Simulation summary

We ran RPBE on the (101) surface plane of L10 AgPd and found that its adsorption energy of O by RPBE is 1.75 eV.

We ran r²SCAN+rVV10 on ScCu2YTe4 (P2/m) and found that its volume is 26.8 Å³ per atom.

We ran r²SCAN on Ag2SiS3 (Cmc21) and found that its shear modulus is 15 GPa and its Young's modulus is 41 GPa.

When the (10-11) surface plane of Zr4O (R-3) is calculated with GGA-PBEsol, the work function is 3.32 eV.

We ran r²SCAN on TiMgN2 (I41/amd) and found that its net magnetic moment is 0.00 μB per atom.

When Nb4TaSb4 (I4/m) is calculated with r²SCAN, the volume is 21.4 Å³ per atom.

When the (041) surface plane of TlCdPd4Mg2 (Pbam) is calculated with r²SCAN (remark: on (041), next to Pd), the energy of H2's fragments side by side in r2SCAN is -0.75 eV.

We ran r²SCAN on Nb3Al2 (P4/mbm) and found that its net magnetic moment is 0.00 μB per atom.

When Pb3Sr7N2 (I4/mmm) is calculated with r²SCAN, the formation energy is -0.69 eV per atom.

When SnIn31N32 (Pm-3m) is calculated with r²SCAN, the shear modulus is 107 GPa and the Young's modulus is 270 GPa.

When C15 Ir2Y is calculated with GGA-PBEsol, the formation energy is -0.79 eV per atom. When Ir2Y (Fd-3m) is measured, the formation enthalpy is -178.2 kJ/mol (powder, direct synthesis calorimetry at 1473 K).

We ran DD-RSH-CAM with spin-orbit coupling on ScAsS (Pnma) and found that its theoretical excess of the least direct gap over the band gap by DD-RSH-CAM is 0.26 eV.

When the (111) surface plane of Na3GeTe3 (C2/c) is calculated with r²SCAN+rVV10, the surface energy is 0.29 J/m².

When GeSe2O6 (P21/c) is calculated with HSE, the theoretical band gap is 5.93 eV. As measured, it has a band gap of 5.27 eV (powder, optical diffuse reflectance).

When LiGaSe2 (Pna21) is calculated with the study of doping limits (r²SCAN+rVV10, against HSE06's band edges), the n-type doping limit below the conduction-band bottom is 0.62 eV, the p-type doping limit above the valence-band top is 0.39 eV and the higher doping limit is 0.62 eV.

When Cu7LaO12 (Im-3) is calculated with HSE, the theoretical least direct gap is 1.96 eV, the density is 6.69 g/cm³ and the energy above competing phases is 203 meV/atom.